Calculated properties

[DFT (PBEsol)] CaZn2Pb2 (No. 129): formation energy from the elements = -0.14 eV/atom
[DFT-LDA] Cd2Mg2S3Te (No. 156): formation energy from the elements = -0.98 eV/atom
[WC] GaAlO3 (No. 161) (remark: doubtful: it includes the strain energy of another functional's geometry): formation energy from the elements = -2.49 eV/atom
[DFT-LDA] NbPbS2 (P63/mmc) (remark: doubtful): near-Fermi-level density of states (DOS, window half-width ≈ 0.2 eV) = 0.348 states/eV per atom
[PW91] SnTiC2 (No. 166), under biaxial strain of -1.2% in the (0001) plane: near-Fermi-level density of states (DOS, window half-width ≈ 0.2 eV) = 0.212 states/eV per atom, average electron speed at the Fermi level = 5.153 10⁵ m/s
[r2SCAN+D3(BJ)-ATM] w-BN (No. 186), under biaxial strain of +1.6% in the (10-10) plane: mean atomic volume = 6.0 A^3/atom [experimental value: unstrained BN (F-43m): volume 5.91 Å³/atom (diffraction)]
[DFT (PBE)] Ta2MoOs (No. 225), under biaxial strain of +3% in the (001) plane (remark: without LO-TO splitting): top zone-centre optical mode = 225 cm-1
[r2SCAN+D3(BJ)] AlB7As8 (No. 25): conduction-band effective mass = 0.33 m_0
[AM05] Lu2InN3 (Immm) (remark: doubtful: it includes the strain energy of another functional's geometry): formation energy from the elements = -1.20 eV/atom
[DFT (PBEsol)] Co3NiSi8 (C2/m), -0.5% biaxial strain in the (001) plane: mean atomic volume = 12.5 A^3/atom
[PBE+D3] CsCu2Br3 (Cmcm), +1% uniaxial strain along [010]: directionally averaged hole effective mass (harmonic mean) = 1.871 m_0
[DFT (PBE)] Fe3AlB (No. 221): net spin moment = 0.84 μ_B/atom